{"compound": "BaCaO₆Ti₂", "space_group": "No. 123", "method": "GGA-PBE", "calculated energy band gap [eV]": 1.80}
{"compound": "gamma-phosphorus(V) nitride", "space_group": "No. 44", "system": "-2.4% strain applied along the [001] axis", "measured": "P3N5 (amorphous): optical gap = 5.1 eV (film, approximate value)", "method": "optB88-vdW", "calculated energy band gap [eV]": 2.75}
{"compound": "B₃GaN₃P", "space_group": "No. 25", "method": "GFN1-xTB (tight binding)", "calculated energy band gap [eV]": 0.77}
{"compound": "fcc lanthanum metal", "measured": "band gap = 0 eV (fcc, a metal, no gap)", "method": "RPBE", "calculated energy band gap [eV]": 0.00}
{"compound": "HfZrW2Si2", "space_group": "P-62m", "method": "GGA-PBEsol", "calculated energy band gap [eV]": 0.00}
{"compound": "AgInSi", "space_group": "I4mm", "method": "GGA-PBE", "calculated energy band gap [eV]": 0.00}
{"compound": "Hf2ZrS6", "space_group": "C2/m", "system": "-3% biaxial strain in the (001) plane", "method": "PBE+D3(BJ)", "calculated energy band gap [eV]": 0.50}
{"compound": "O₆Si₂Ti", "space_group": "No. 5", "system": "-2% strain applied along the [010] axis", "method": "B3LYP", "calculated energy band gap [eV]": 6.38}
{"compound": "Pb₂SSe", "space_group": "No. 123", "measured": "PbS0.5Se0.5 (alloy, Fm-3m): band gap = 0.33 eV (300 K)", "method": "rSCAN", "calculated energy band gap [eV]": 0.52}
{"compound": "In2Al2PBi3", "space_group": "Pmm2", "method": "AM05", "calculated energy band gap [eV]": 0.00}
{"compound": "GeSi₆Sn₃", "space_group": "No. 160", "method": "HSE", "calculated energy band gap [eV]": 0.31}
{"compound": "PbFCl-type calcium hydride bromide", "system": "+2% equibiaxial strain in (001), other strain components zero", "method": "GW (G0W0 from PBE)", "calculated energy band gap [eV]": 6.15}